Simulation summary

Calculations on SiC in P-6m2 with ωB97X yield a computed band gap of 7.2 eV. Experimentally, SiC (P63mc) has a band gap of 3.33 eV (optical).

With LDA, we obtain for orthorhombic ScV2N3 in #71 a computed band gap of 0.0 eV.

With r²SCAN, we obtain for tetragonal Cu2Sn in #129 a density of states within about 0.2 eV of the Fermi level of 0.308 states/eV per atom, a Drude plasma energy (mean over directions) of 8.245 eV, a Drude plasma energy (in the basal plane) of 8.546 eV, a Drude plasma energy (along c) of 7.609 eV, a resistivity times mean free path, ρλ (mean over directions) of 8.304 10⁻¹⁶ Ω m² and a resistivity times mean free path, ρλ (in the basal plane) of 7.784 10⁻¹⁶ Ω m².

With r²SCAN, we obtain for monoclinic Sc2TiIr3 in #10 a volume of 16 Å³/atom.

Calculations on K2AcLaO4 in P2/m with PBEsol yield a volume of 19 Å³/atom.

Calculations on La6MoO12 in R-3 (-0.75% biaxial strain in the (10-10) plane) with MACE-MPA-0 (machine-learned potential) yield a volume of 16 Å³/atom.

With DD-PBE0, we obtain for orthorhombic Al4ZrSiO10 in #38 a computed band gap of 7.6 eV.

With PET-OMAD-S (machine-learned potential), we obtain for tetragonal HfAg in #129 a shear modulus (Hill average) of 54.46 GPa, a Young's modulus (Hill average) of 142.2 GPa, an elastic constant C11 of 161.4 GPa, an elastic constant C12 of 115.8 GPa, an elastic constant C13 of 95.21 GPa and an elastic constant C33 of 164.4 GPa.

Calculations on Pt2P3N in P21 (-4.5% uniaxial strain along [010], other dimensions held) with r²SCAN yield a mean distance to the nearest neighbour of 2.009 Å, a shortest distance from Pt to its first shell of neighbours of 2.236 Å and a longest distance from Pt to its first shell of neighbours of 2.400 Å.

Calculations on rhombohedral InAlPSb in #160 (using the GaAlPSb cell parameters) with WC yield a density of states within about 0.2 eV of the Fermi level of 0.100 states/eV per atom.

With r²SCAN, we obtain for RbCd4P2As in R-3m a lattice constant a of 4.407 Å, a lattice constant c of 37.16 Å, a density of 5.356 g/cm³ and a mean distance to the nearest neighbour of 2.727 Å.

With MACE-MPA-0 (machine-learned potential), we obtain for CdSn3 in I4/mmm a volume of 27 Å³/atom.

With r²SCAN, we obtain for rhombohedral In4NAs3 in #160 a lattice constant a of 4.128 Å, a lattice constant c of 40.74 Å, a density of 5.783 g/cm³, a mean distance to the nearest neighbour of 2.462 Å, a shortest distance from As to its first shell of neighbours of 2.581 Å and a longest distance from As to its first shell of neighbours of 2.642 Å.

With r²SCAN+D3(BJ)-ATM, we obtain for rhombohedral KRb2Cu3AsP in #160 a mean electron mass of 0.46 m_e.

Calculations on orthorhombic Sc2NiZn in #38 with SevenNet-l3i5 (machine-learned potential) yield a volume of 19 Å³/atom.

Calculations on triclinic ScZn2SbS5O in #1 with PBEsol yield a longitudinal speed of sound in a polycrystal of 5.375 km/s, a transverse speed of sound in a polycrystal of 2.694 km/s and an elastic Debye temperature of 341.4 K.